Simulation summary

Fr5Br4I (Immm), (100) surface, 7.9 Å film | HSEsol | computed electronic band gap: 4.06 eV
Ga₂TeSe (P6₃mc, No. 186) | DFT (LDA) | computed electronic band gap: 0.46 eV [measured: GaTe0.5Se0.5 (alloy, monoclinic, C2/m): band gap 1.8 eV (nanostructure, photoluminescence)]
Ta5W6Mo (Immm), (001) surface, 13.5 Å film | HSEsol | computed electronic band gap: 0.00 eV
rutile MoO₂, (101) surface plane, 10.4 Å film | DFT-r2SCAN | computed electronic band gap: 0.00 eV